First-principles data

SG4 predicts that L12 LaSn$_{3}$ (Pm$\bar{3}$m, #221) has a volume of 26.3 Å³ per atom. Measurements on LaSn3 (Pm-3m) find a volume of 27.17 Å³/atom (diffraction).
r2SCAN predicts that Zr$_{3}$Cu$_{2}$ (I4/mmm, #139) has a volume of 18.5 Å³ per atom.
WC predicts that CaLaZn (I4mm, #107) has a volume of 28.4 Å³ per atom.
r2SCAN predicts that ordered Ta$_{0.5}$Nb$_{0.5}$Pt (C2/m, #12) (+0.8% isotropic strain within the (001) plane) has a volume of 16.4 Å³ per atom.
PET-OMAD-S (machine-learned potential) predicts that MgCdZn2Te3S (Cm) has a volume of 28.2 Å³ per atom.
PET-OMat-S (machine-learned potential) predicts that HfTiAu2 (P4mm) (at 7.5 GPa) has a volume of 17.5 Å³ per atom.
r²SCAN+rVV10 gives CsKLiP (R3m, #160) (remark: doubtful: it relaxed to a cell whose proportions differ from the given one's by over 8%) a volume of 33.8 Å³ per atom.
N12 predicts that NaCdIrH$_{6}$ (F$\bar{4}$3m, #216) has a volume of 9.1 Å³ per atom.
r2SCAN predicts that Cs2PbCl2At2 (I4/mmm) (+1% uniaxial strain along [110]) has a volume of 45.9 Å³ per atom.
PET-OMAD-S (machine-learned potential) gives chalcopyrite MgSiP2 (I-42d) (at 1 GPa) a volume of 20.4 Å³ per atom. Experimentally, MgSiP2 (I-42d) at ambient pressure has a volume of 20.65 Å³/atom (diffraction).
PET-MAD-S 1.6+D3(BJ) (machine-learned potential) predicts that Ga2BAs3 (I-4m2) (-1.5% biaxial strain in the (001) plane) has a volume of 18.8 Å³ per atom.
PET-OMAD-S (machine-learned potential) gives zinc-blende AlAs (F$\bar{4}$3m, #216) a volume of 22.9 Å³ per atom. When it is measured, the volume is 22.67 Å³/atom (diffraction).
rSCAN gives BaInAs (P3m1, #156) a volume of 33.1 Å³ per atom.
r2SCAN predicts that RhGaS (Pmn21) (+2% uniaxial strain along [010]) has a volume of 16.3 Å³ per atom.
r2SCAN predicts that ScAlO3 (P21/m) (+1.5% biaxial strain in the (100) plane) has a volume of 12.0 Å³ per atom. Experiment gives unstrained ScAlO3 (Pnma) a volume of 9.30 Å³/atom (293 K, diffraction).
optB88-vdW gives HfNbSe4 (P2/m) a volume of 24.2 Å³ per atom.
AM05 gives Ir$_{2}$NiCuAl$_{4}$ (Cmmm, #65) a volume of 12.8 Å³ per atom.
HSE06 gives ZrScAu$_{2}$ (P4mm, #99) a volume of 19.9 Å³ per atom.
GAM gives V$_{2}$Sn (I4/mmm, #139) a volume of 15.8 Å³ per atom.
PBEsol gives Pb2MgSnS4 (P2/m) a volume of 23.2 Å³ per atom.
MACE-MPA-0+D3(BJ) (machine-learned potential) gives Ba2SrO3 (Immm) a volume of 19.9 Å³ per atom.
BLYP predicts that pyrite-type ZnO$_{2}$ has a volume of 10.5 Å³ per atom.
PBEsol predicts that cadmoselite (CdSe) has a volume of 28.3 Å³ per atom. In experiments on it, the volume is 28.05 Å³/atom (diffraction).
rMS-RPBEl predicts that YLuH4 (P4/mmm) (1 + 1 superlattice) has a volume of 11.1 Å³ per atom.
PBEsol gives Pd3Zn (P-6m2) a volume of 14.3 Å³ per atom.
r²SCAN+SOC predicts that MgHfAg4 (Cmmm) (at 3 GPa) has a volume of 17.5 Å³ per atom.
optB88-vdW gives Rb$_{2}$LiSb (F$\bar{4}$3m, #216) a volume of 33.7 Å³ per atom.
HISS gives face-centered cubic Zn a volume of 14.9 Å³ per atom. In experiments on Zn (P63/mmc), the volume is 15.21 Å³/atom (diffraction).
r²SCAN+D4 gives RbMgCl$_{3}$ (Pm$\bar{3}$m, #221) (+1% isotropic strain within the (110) plane) a volume of 25.2 Å³ per atom. In the lab, unstrained RbMgCl3 (P63/mmc) shows a volume of 25.54 Å³/atom (diffraction).
PBEsol gives Cd$_{3}$HgS$_{3}$Te (Pmm2, #25) a volume of 27.0 Å³ per atom.
PET-OMAD-S+D3(BJ) (machine-learned potential) gives BaSrCaWO6 (F-43m) a volume of 14.0 Å³ per atom.
SCAN gives PbSnSTe (P2/m) a volume of 29.0 Å³ per atom.